First-principles data

We ran DFT-r2SCAN on YTiTaO6 (P21/c, #14) and found that its ρ_calc is 6.52 g/cc, its ΔE vs. competing phases is -7 meV per atom and its cohesive energy is 7.25 eV per atom. When MgAu5 (Cmmm, #65) is calculated with DFT-r2SCAN, the volume per atom is 17.4 Å^3/atom. We ran DFT-r2SCAN on BeB2C2 (P63/mmc) and found that its formation energy from the elements is -0.12 eV per atom. We ran DFT-r2SCAN on ZrSiSb (Pnma, #62) and found that its hyperbolic window width ΔE is 0.00 eV, its C* is 5, its L* value is 73, its CIELAB a* is -2, its colour coordinate b* is -5 and its plasma energy (minimum over polarisation directions) is 2.04 eV. We ran time-dependent LDA on BeHSCl (Cc, #9) and found that its energy of the dominant peak in the electron energy-loss spectrum from time-dependent DFT is 20.6 eV. When Ag2HgZn (P4/mmm) is calculated with DFT-r2SCAN, the volume per atom is 17.5 Å^3/atom. We ran DFT-r2SCAN on RbSc2NTe2 (P4/mmm, #123) and found that its volume per atom is 26.6 Å^3/atom. When Li2CaTi2N4 (I41/acd) is calculated with DFT-r2SCAN, the volume per atom is 13.0 Å^3/atom. When BN (R3m, #160) is calculated with DFT-HSE06, the computed minimum vertical gap between the valence and conduction bands is 5.38 eV. When BN (hexagonal (h-BN), P63/mmc) is measured, the smallest direct gap is 6.4 eV (film, 300 K, photocurrent spectroscopy). We ran r2SCAN, of the electrons alone, at long wavelengths on BaMoO4 (P-6, #174) and found that its refractive index n is 1.859 and its birefringence is 0.372. When Na2O2 (P63/mmc, #194) is calculated with DFT-HSE06, the computed minimum vertical gap between the valence and conduction bands is 3.90 eV. When Tl2SeO3 (Cm, #8) is calculated with r2SCAN+rVV10, the computed minimum vertical gap between the valence and conduction bands is 3.20 eV. We ran DFT (LDA) on GaAlCl4 (I41/a) and found that its absorption length at 30.4 nm (TDDFT) is 161.8 nm, its absorption length at 58.4 nm (TDDFT) is 13.7 nm, its TD-DFT reflectivity R at λ = 30.4 nm is 0.23 %, its TD-DFT reflectivity R at λ = 58.4 nm is 7.0 % and its α⁻¹(30.4 nm)/α⁻¹(58.4 nm) is 11.8. We ran r2SCAN+rVV10 on CsP (P212121, #19) and found that its ρ_calc is 4.00 g/cc, its ΔE vs. competing phases is 14 meV per atom and its cohesive energy is 2.74 eV per atom. We ran DFT-HSE06 on ordered K0.25Na1.75BeI4 (Pm, #6) and found that its computed Eg is 4.37 eV. When Zr3NbC2N2 (R-3m) is calculated with r2SCAN, from the optical spectrum, the Drude plasma energy ħω_p is 6.21 eV. We ran DFT-r2SCAN on Hf2GeTe2 (R-3m, #166) and found that its phonon-limited resistivity at room temperature along the most conductive direction (r2SCAN) is 17.71 μΩ·cm, its resistivity ratio of the least conductive to the most conductive direction at the r2SCAN level is 3.61, its r2SCAN electron-phonon resistivity at 77 K in the Ziman approximation is 3.98 μΩ·cm, its temperature coefficient of resistivity (TCR) due to electron-phonon scattering at room temperature, calculated with r2SCAN is 0.36 % per K, its electron transport lifetime τtr at room temperature (Drude model, r2SCAN) is 16.3 fs and its plasma energy ħω_p (r2SCAN) is 3.59 eV. When Gd2SnO2Cl4 (P-3m1, #164) is calculated with r2SCAN+rVV10, the magnetization M is 0.00 μB/atom. When NiSi4P3 (Pmn21, #31) is calculated with DFT-r2SCAN, the formation energy from the elements is -0.21 eV per atom. When BeInAlTe4 (I-4, #82) is calculated with DFT-HSE06, the computed Eg is 1.74 eV. We ran DFT-r2SCAN on orthorhombic Cd2SnO4 and found that its computed Eg is 1.13 eV. When TiO2 (Cmmm) is calculated with r2SCAN, of the electrons alone, at long wavelengths, the refractive index n is 2.566 and the birefringence is 0.292. As measured, TiO2 (orthorhombic) has a refractive index of 2.586 (293 K). As measured, TiO2 (rutile, P42/mnm) has a size of the birefringence of 0.287 (visible). We ran DFT (LDA) on SrCo2P2 (I4/mmm, #139) and found that its computed Eg is 0.00 eV. When ordered Sr0.25Ca0.75N (Cm, #8) is calculated with DFT-r2SCAN, the ρ_calc is 2.93 g/cc, the ΔE vs. competing phases is 29 meV per atom and the cohesive energy is 4.21 eV per atom. We ran DFT-r2SCAN on SrPt3B2 (P6/mmm, #191) and found that its ρ_calc is 13.27 g/cc, its ΔE vs. competing phases is 139 meV per atom, its cohesive energy is 5.75 eV per atom and its density of states at the Fermi energy is 0.27 per eV per atom. When Bi2Se3 (Imm2) is calculated with r2SCAN+rVV10, the magnetization M is 0.00 μB/atom. When Y5Ge3(0001) (P63/mcm, #193) is calculated with RPBE, the RPBE-calculated oxygen adsorption energy ΔE_O* is -3.21 eV. We ran r2SCAN+rVV10 on RbBr3 (Cmcm) and found that its volume per atom is 35.8 Å^3/atom. We ran r2SCAN+rVV10 on Lu5PtTe4 (C2/m, #12) and found that its solar absorptance αs (flat surface) is 60 %. When Zr3Re3SiP2 (P-62m, #189) is calculated with DFT-PBEsol, the ρph(300 K) along the most conductive axis is 26.95 μΩ·cm, the electrical resistivity anisotropy ratio (max/min) is 3.03, the resistivity due to phonon scattering at 77 K, calculated with Ziman's formula is 6.64 μΩ·cm, the temperature coefficient of the phonon-limited resistivity at room temperature is 0.376 % per K, the Drude scattering time τ at room temperature is 12.4 fs and the unscreened plasma energy ħω_p calculated with the PBEsol functional is 2.84 eV. We ran DFT-r2SCAN on TcP (P-6m2) and found that its magnetization M is 0.00 μB/atom. We ran DFT-r2SCAN on Ra2ScAsO6 (Fm-3m, #225) and found that its high-frequency dielectric constant ε∞ is 4.58, its wavenumber of the lowest optical phonon at the Γ point is 113 1/cm, its highest optical phonon frequency for q → 0 including the nonanalytic term is 659 1/cm and its mean polar phonon frequency is 203 1/cm.